Simulation summary

When CaSr2O2ClBr (No. 107) is calculated with DFT-PBEsol, the theoretical Eg^dir is 3.164 eV.
We ran DFT-r2SCAN on In2Cu3PdZr2 (No. 115) and found that its E_form is -0.42 eV/atom.
We ran r2SCAN+SOC on BaSbAs (No. 11) (remark: doubtful) and found that its DOS within ~0.2 eV of EF is 0.293 states/eV per atom.
When Ga2Zn2MgO6 (No. 160) is calculated with DFT-r2SCAN, the lowest optical-branch frequency at the BZ center (negative for an imaginary mode) is 59.14 1/cm, the mean clamped-ion dielectric constant is 3.784, the n∞ (orientational average) is 1.945 and the birefringence n∥ − n⊥ relative to the optic axis is -0.020.
We ran SevenNet-l3i5+D3(BJ) (machine-learned potential) on MgV2O2F8 (C2/m) and found that its cell volume per atom is 14.7 Å³/atom.
We ran evGW0@r2SCAN on IrTaSi (No. 216) (biaxially strained by -2.25% in the (001) plane) and found that its theoretical bandgap energy is 1.01 eV.
When Ga6Se5S (No. 156) (external pressure of 6 GPa) is calculated with rVV10, the cell volume per atom is 22.1 Å³/atom.
We ran LMBJ on CdAu2SiSe4 (No. 121) and found that its hole effective mass (harmonic mean over directions) is 0.185 m₀.
When CaSrB4C4 (No. 97) is calculated with DFT-r2SCAN (remark: doubtful: two programs disagree under PBEsol), the lattice thermal conductivity κL along c at 300 K is 9.179 W m-1 K-1.
When SnHfLaNaO6 (No. 146) is calculated with DFT-PBEsol, the mass per unit volume is 7.087 g/cc, the mean distance to the closest neighbouring atom is 2.115 Å, the lattice parameter a is 5.688 Å, the average bond length from Sn to its 6 closest atoms is 2.061 Å and the average bond length from Hf to its 6 closest atoms is 2.069 Å.
When Al4Rh3W (No. 47) is calculated with optB88-vdW, the E_form is -0.74 eV/atom.
We ran DFT-r2SCAN on OsSi4P4 (No. 1) and found that its maximum first-shell bond length around phosphorus is 2.456 Å.
When K2HgSe (Fm-3m) is calculated with vdW-DF2, the lowest optical-branch frequency at the BZ center (negative for an imaginary mode) is 72.54 1/cm.
We ran TM on Cu4SrBaO4 (No. 119) (remark: doubtful) and found that its hole effective mass (harmonic mean over directions) is 1.578 m₀.
In the lab, Fe3Al (Fm-3m) shows an ordered moment of 1.46 μB (D03, for Fe, Fe1 site). When Fe3Al (Fm-3m) is calculated with DFT-PBEsol, the DOS within ~0.2 eV of EF is 0.896 states/eV per atom, the average Fermi velocity is 2.370 10⁵ m/s, the spin polarisation near the Fermi level is -31.17 % and the max. atomic spin moment ms is 2.346 μ_B.
When NiFe3Ti8 (No. 89) is calculated with PET-OMat-S (machine-learned potential), the lowest optical-branch frequency at the BZ center (negative for an imaginary mode) is 101.7 1/cm.
We ran SevenNet-l3i5 (machine-learned potential) on Ag3ZnPt4La2 (No. 21) (biaxially strained by +2% in the (100) plane) and found that its lowest optical-branch frequency at the BZ center (negative for an imaginary mode) is 29.76 1/cm.
When VYN2 (No. 194) is calculated with MS-B86bl, the E_form is -1.11 eV/atom.
We ran DFT-HSE06 on Sc3As2 (No. 166) (remark: without LO-TO splitting) and found that its highest-frequency Γ mode without LO–TO splitting is 263 1/cm.
We ran DFT-PBEsol on In2Ge (C2/m) and found that its average Ge-site bond length (12 nearest neighbors) is 3.168 Å.
When IrTiSi (No. 62) is calculated with DFT-r2SCAN, the cell volume per atom is 14.5 Å³/atom.
We ran PET-MAD-S 1.6+D3(BJ) (machine-learned potential) on ordered Ga0.8Al0.2As (No. 160) and found that its bulk modulus B is 67 GPa.
When zinc-blende Si0.5Ge0.5 (strained +3.6% in shear between [001] and [110]) is calculated with DFT-r2SCAN, the lowest optical-branch frequency at the BZ center (negative for an imaginary mode) is 408.2 1/cm, the directionally averaged lattice thermal conductivity κL at 300 K is 120.3 W m-1 K-1 and the average lattice thermal conductivity of the isotopically pure crystal at 300 K is 181.0 W m-1 K-1.
We ran HSE03 on PbSn2GeSe8 (No. 10) and found that its DOS within ~0.4 eV of EF is 0.431 states/eV per atom.
We ran DFT (LDA) on Sr2ScNbO6 (Fm-3m) (remark: doubtful: it includes the strain energy of another functional's geometry) and found that its E_form is -3.50 eV/atom.
We ran SOGGA on MgScTiCSn (No. 47) (+1.5% strain applied along the [010] axis) and found that its DOS within ~0.2 eV of EF is 0.585 states/eV per atom, its strain energy is 2.074 meV per atom and its stress along the uniaxial loading direction (positive for tension) is 2.698 GPa.
We ran DFT-HSE06 on GaCuAgIr (No. 216) and found that its lowest optical-branch frequency at the BZ center (negative for an imaginary mode) is 122.3 1/cm.
When HfCdZnO4 (No. 38) is calculated with DFT-PBEsol (remark: doubtful), the hole effective mass (harmonic mean over directions) is 1.685 m₀.
We ran DFT-PBEsol on LiK2Sb (No. 160) and found that its conduction-band effective mass is 0.15 m₀.
We ran optB88-vdW on TaHfGe (No. 139) and found that its DOS within ~0.4 eV of EF is 0.479 states/eV per atom.
As measured, Ga4Sr (I4/mmm) has a volume of 21.22 Å³/atom (120 K, diffraction). When Ga4Sr (No. 69) is calculated with DFT-r2SCAN, the cell volume per atom is 21.0 Å³/atom.
As measured, K2S (Fm-3m) has a formation enthalpy of -91 kcal/mol, or -1.32 eV/atom (298 K). We ran DFT-r2SCAN on K2S (P42/mnm) and found that its E_form is -1.15 eV/atom.